Calculated properties

Compound, Symmetry, Case, Functional, Result, expt.
verbeekite (PdSe2), -, -, HSE06, calculated E_gap 0.70 eV, "PdSe2 (Pbca): band gap 0.4 eV (powder, resistivity)"
Sc2(SO4)(SeO3)2, P21/c, no spin, r2SCAN+rVV10, ΔHf -2.11 eV per atom, -